First-principles data

Compound & Space group & Case & lab value & Theory & V/N [Å³/atom] \\
\hline
trigonal Sn$_{6}$CuAu$_{3}$Ni$_{2}$ & P$\bar{3}$1c, #163 & - & - & MACE-MPA-0 (machine-learned potential) & 20.7 \\
cubic InN & F$\bar{4}$3m, #216 & at 15 GPa & InN (P63mc) at ambient pressure: volume = 15.39 Å³/atom (diffraction) & HSE06 & 14.2 \\
trigonal P$_{2}$Se$_{3}$ & P$\bar{3}$m1, #164 & - & - & HSE06+D3(BJ) & 19.6 \\
monoclinic ZrSc$_{4}$N & C2/c, #15 & - & - & r²SCAN & 20.2 \\